Simulation summary

hafnium tantalum carbide (HfTaC₂) (P4/mmm) / PET-MAD-S 1.6 (machine-learned potential) / polycrystalline shear modulus in the Voigt-Reuss-Hill approximation: 158.6 GPa / aggregate Young's modulus Y (VRH): 390.2 GPa / second-order elastic constant C11: 442.0 GPa / second-order elastic constant C12: 205.2 GPa / second-order elastic constant C13: 75.98 GPa / second-order elastic constant C33: 570.5 GPa [experimental value: HfTaC2 (alloy, Fm-3m): Young's modulus = 549 GPa (95.7% dense)]